First-principles data

compound; symmetry; system; method; remark; result; expt.
AuMgBi; #156; -; v2-sregTM; -; calculated band gap 0.00 eV; -
La4Sn3Ge; Cm; -; PBEsol; -; energy of formation -0.83 eV/atom; -
Cu₃AlS₄; #121; +1.5% uniaxial strain along [001]; HSE06; -; calculated band gap 0.00 eV; -
SbSeS; #8; -; MS1; -; hole mass (harmonic mean over directions) 0.552 m_e; -
Ta₃W₂Nb; #123; -; HSE06; -; volume 17.2 Å³/atom; -
Hg₄S₃Se; #139; -; PBEsol; -; density of states within about 0.2 eV of the Fermi level 0.455 states/eV per atom; -
AlVW; #156; -; r²SCAN; -; volume 14.7 Å³/atom; -
aluminium nitride; #160; -0.8% uniaxial strain along [0001]; rSCAN; -; "energy relative to the unstrained cell 0.892 meV/atom; uniaxial stress, positive in tension -3.369 GPa"; -
Ba5Ta4O15; P-3m1; -; PBEsol; -; volume 14.1 Å³/atom; volume 14.23 Å³/atom (diffraction)
HfZrPtS₆; #8; -; BLYP; doubtful: it includes the strain energy of another functional's geometry; energy of formation -1.19 eV/atom; -
CsMg₂GaSe₄; #121; -; PET-OMAD-S (machine-learned potential); without LO-TO splitting; top optical phonon 244 cm-1; -
Cu3Au-type Mn₃Ge; -; -2% biaxial strain in the (001) plane; HSEsol; doubtful; "energy relative to the unstrained cell 3.963 meV/atom; mean in-plane stress, positive in tension -1.894 GPa"; -
LiTaN₂; #166; -; LDA; doubtful: it includes the strain energy of another functional's geometry; energy of formation -1.33 eV/atom; -
LaHf2Ga2; I4/mmm; -; LAK; -; density of states within about 0.2 eV of the Fermi level 0.956 states/eV per atom; -
discandium trisulfide; #148; at 2 GPa; r²SCAN; -; "lowest optical phonon at the zone centre (negative if imaginary) 131.6 cm⁻¹; mean electronic relative permittivity 7.106; long-wavelength refractive index (mean over directions) 2.666; birefringence (extraordinary less ordinary index) -0.120"; -
SiAsS; #2; +2.4% uniaxial strain along [100]; r2SCAN+D3(BJ); -; volume 23.3 Å³/atom; -
barium calcium tungsten oxide; #87; -; PBEsol; -; "shear modulus (Hill average) 50.13 GPa; Young's modulus (Hill average) 132.4 GPa; elastic constant C11 198.6 GPa; elastic constant C12 85.07 GPa; elastic constant C13 76.00 GPa"; -
SrNbO₃; #167; -; SevenNet-0 (machine-learned potential); -; volume 13.6 Å³/atom; SrNbO3 (Pnma): volume 13.07 Å³/atom (diffraction)
MnPb; P213; -; HSE06; -; lowest optical phonon at the zone centre (negative if imaginary) 23.44 cm⁻¹; -
SrCaZrPbO₆; #146; +0.8% uniaxial strain along [1-100]; GW (G₀W₀@PBEsol); -; calculated smallest direct gap 3.697 eV; -
ScNbCr₄; #216; -; HSE06; -; calculated band gap 0.00 eV; -
LaAlF₆; #148; -; PBEsol; -; static permittivity 6.1; -
Ba₃CaBiTe₂Br; #71; -; PET-OMat-S (machine-learned potential); -; volume 41.7 Å³/atom; -
wolframite-type ScNbO4; P2/c; +2% biaxial strain in the (001) plane; r2SCAN-L; -; "energy relative to the unstrained cell 7.558 meV/atom; mean in-plane stress, positive in tension 5.494 GPa"; -